Calculated properties

Task: estimate the PBEsol result for neutral tellurium on the antimony site (site 1 of 4) in a sheet of ordered Sb₂S₁.₅Se₀.₅Te (supercell of 20 atoms) (remark: doubtful).
Answer: vacuum work function 4.49 eV

Q: What does LDA give for C substituting for N in Ga3NP2 (P3m1) (1 in 4)?
A: The substitutional energy is 2.24 eV.

Q: What does PBEsol give for SiGe₂N₄ (010) (P2₁/m) (t_film = 7.6 Å)?
A: The ionization potential is 5.92 eV.

Q: What does r²SCAN give for CoCu (100) (C2/m) (t_film = 16.2 Å)?
A: The vacuum work function is 4.85 eV.

Q: What does LDA give for Mg₃Sn (0001) (P6₃/mmc) (t_film = 5.1 Å)?
A: The vacuum work function is 3.98 eV.

Q: What does r²SCAN give for a neutral arsenic monovacancy (site 2 of 3) in ordered Ga₀.₂₅Al₀.₇₅P₀.₂₅As₀.₇₅ (R3m) (supercell of 32 atoms)?
A: The total spin moment per cell is 0.920 Bohr magnetons and the maximum spin magnetic moment on a single atom is 0.065 Bohr magnetons.

Q: What does r²SCAN give for substitutional silicon in Al (sublattice concentration 1/27) (remark: doubtful)?
A: The substitutional energy is 0.71 eV.

Task: estimate the PBE result for manganese at the rhodium position in RhCoAl₂ (P4/mmm) (sublattice concentration 1/8).
Answer: DOS within ~0.4 eV of EF 0.394 states/eV per atom

Q: What does LDA give for ZrVSi₂ (100) (Pmn2₁) (t_film = 5.5 Å)?
A: The specific surface energy is 2.15 J m⁻².

Q: What does PBEsol give for a sheet of PtSSe (remark: doubtful)?
A: The ionization potential is 6.32 eV.

Task: estimate the HSE06@PBE result for beta-TaNO (001) (P2₁/c) (t_film = 10.1 Å).
Answer: calculated lowest direct bandgap 3.138 eV
As measured, bulk TaNO (P21/c) has a smallest direct gap of 2.67 eV (powder, optical).

Q: What does PBEsol give for a (001) thin film of CoFe (~8 Å slab cut parallel to {110} of the cubic parent structure, with Mn occupying the outermost Fe sites) (remark: doubtful)?
A: The DOS within ~0.2 eV of EF is 1.783 states/eV per atom.

Task: estimate the MACE-MPA-0 (machine-learned potential) result for Zn₂BiSbN₄ (I4̄m2) (remark: doubtful: it relaxed to a cell whose proportions differ from the given one's by over 8%).
Answer: volume 13.1 Å³ per atom

Task: estimate the r2SCAN+D3(BJ) result for SnGeSiN₄ (P2₁/m).
Answer: volume 12.9 Å³ per atom

Task: estimate the PBE result for ordered Na₀.₅Li₀.₅SrH₃ (Fm3̄m).
Answer: theoretical density 2.834 g/cm3, mean nearest-neighbour distance 2.080 Å and average distance from Sr to its 12 nearest neighbors 2.799 Å

Q: What does r2SCAN+rVV10 give for a two-dimensional crystal of orthorhombic WTe₂ (1 ML)?
A: The vacuum work function is 4.66 eV.
In the lab, WTe2 (Pmn21) shows a work function of 4.9 eV ((001) face, laser ARPES).

Task: estimate the PBEsol result for Mg2Cd2ZnCuO6 (Cm).
Answer: magnetic moment per atom 0.08 μ_B/atom

Q: What does PBEsol give for a neutral native oxygen interstitial in MnV₂O₆ (C2/m) (vs. pure elements, 27 atoms/cell)?
A: The defect formation enthalpy ΔHf is 1.24 eV.

Q: What does RPBE give for Zr₂CN (110) (P4/mmm) (t_film = 4.7 Å)?
A: The vacuum work function is 2.37 eV.

Q: What does PBEsol give for substitutional sodium in hexagonal close-packed Zr (sublattice concentration 1/36)?
A: The DOS within ~0.4 eV of EF is 1.120 states/eV per atom.

Q: What does PBEsol give for a neutral Si vacancy (next to 1 Ge, 1 Si and 2 Sn) in Sn2GeSi9 (P31m) (36-atom cell)?
A: The calculated energy gap between occupied and unoccupied states is 0.000 eV.

Task: estimate the MACE-MPA-0+D3(BJ) (machine-learned potential) result for a neutral titanium monovacancy (site 1 of 2) in ordered Hf₀.₂₅Zr₀.₂₅Ti₀.₅O₂ (Cm) (vs. pure elements, 36 atoms/cell).
Answer: defect formation enthalpy ΔHf 14.21 eV

Task: estimate the PBEsol+D3 result for chalcopyrite AgInS₂ (110) (I4̄2d) (t_film = 8.2 Å).
Answer: ionization potential 5.86 eV

Task: estimate the PET-OMAD-S (machine-learned potential) result for ordered W₀.₅Mo₀.₅GeSi (100) (Cmmm) (t_film = 9.3 Å).
Answer: specific surface energy 1.87 J m⁻²

Task: estimate the PBEsol result for rhombohedral KNbO₃.
Answer: unit-cell parameter a 5.658 Å and unit cell dimension c 6.949 Å

Task: estimate the HSE06 result for Y₂O₂Te (100) (I4/mmm) (t_film = 3.9 Å).
Answer: calculated energy band gap 2.03 eV

Q: What does PBEsol give for bismuth at the titanium position (site 2 of 2) in TiO₂ (Cmmm) ((110)-oriented, in-plane biaxial strain of +3%, 1 of 8 sites doped) (remark: doubtful: it includes the strain energy of another functional's geometry)?
A: The substitutional energy is 6.68 eV.

Q: What does PBE give for NaNO₂ (Imm2)?
A: The E_form is -0.90 eV per atom.
Experimentally, NaNO2 (Imm2) has a formation enthalpy of -358.65 kJ/mol (298 K).

Task: estimate the PBE result for Li₃NbTe₄ (P4̄3m).
Answer: E_form -0.75 eV per atom

Task: estimate the PBE result for PtNiSi₂ (100) (Pmn2₁) (t_film = 8.8 Å).
Answer: DOS within ~0.2 eV of EF 0.447 states/eV per atom

Task: estimate the LDA result for MgAg (110) (Pm3̄m) (t_film = 9.1 Å).
Answer: specific surface energy 1.05 J m⁻²

Q: What does PBEsol give for pyrite-type NiS₂ (001) (Pa3̄) (t_film = 8.3 Å)?
A: The DOS within ~0.2 eV of EF is 0.606 states/eV per atom.